Simulation summary

DFT (PBEsol) gives B2 HfCo [Pm-3m] a formation enthalpy of -0.40 eV/atom. In the lab, HfCo (Pm-3m) shows a formation enthalpy of -95 kJ/mol (experimental value quoted from Guo and Kleppa). PBE+D3(BJ) predicts that a 2D sheet of FeNbSe4 [Cm, monoclinic] (1-layer) has a cleaving energy of 0.51 J/m^2. PET-OMat-S (machine-learned potential) gives AgAl3 [C2/m, monoclinic] a formation enthalpy of 0.02 eV/atom. PBE+D3(BJ) gives a neutral Si-site vacancy (VSi) (6-fold site) in Si2GeN4 [Imma, orthorhombic] (simulation box of 28 atoms) a calculated largest Eg near the Fermi energy of 1.613 eV and a calculated E_gap (HOMO-LUMO) of 1.613 eV.